Computed values

Experiment gives K2ScSi4O10F (I4/m) a volume of 14.24 Å³/atom (diffraction).
Q: What does r2SCAN give for K2ScSi4O10F (space group #87)?
A: The volume is 14 Å³/atom.

Q: What does r2SCAN+rVV10 give for LiInGaCl5 (space group C2/c)?
A: The volume is 26 Å³/atom.

Task: estimate the r2SCAN+U result for MgCoMnF6 (space group P-31c).
Answer: volume 12 Å³/atom

Q: What does r2SCAN give for ZrIr6Al5 (space group Cmmm)?
A: The volume is 14 Å³/atom.